Task: estimate the revPBE result for CoPt (#221).
Answer: DOS near EF (about ±0.2 eV) 1.621 states/eV per atom, spin polarisation near the Fermi level -87.31 % and maximum local spin moment 1.978 Bohr magnetons
As measured, CoPt (P4/mmm) has an ordered moment of 1.7 μB (for Co, on a powder).

Task: estimate the DFT (r2SCAN) result for Co (Fm-3m).
Answer: mean atomic volume 10.9 Å3/atom
Measurements on it find a volume of 11.13 Å³/atom (291 K, diffraction).

Q: What does PBEsol+D3 give for SSeSn (#156)?
A: The conduction-band effective mass is 0.28 m0.

Q: What does HSE06@PBE give for wolframite InTaO4 (P2/c)?
A: The calculated minimum direct band gap is 5.602 eV.

Task: estimate the DFT (r2SCAN) result for Co3Mn3Pt2 (#99) (remark: not the ground state).
Answer: total magnetic moment per atom 2.28 μ_B/atom

Q: What does DFT (PBE) give for rock salt AsSc?
A: The mean atomic volume is 20.7 Å3/atom.
In experiments on AsSc (Fm-3m), the volume is 20.39 Å³/atom (diffraction).

Task: estimate the PET-OMAD-S+D3(BJ) (machine-learned potential) result for HgPbSeTe (#186).
Answer: mean atomic volume 32.2 Å3/atom

Q: What does DFT (PBEsol) give for Mn2NiZn (#123)?
A: The DOS near EF (about ±0.2 eV) is 0.725 states/eV per atom, the Fermi velocity averaged over the Fermi surface is 3.241 10⁵ m/s, the spin polarisation near the Fermi level is -44.95 % and the maximum local spin moment is 3.329 Bohr magnetons.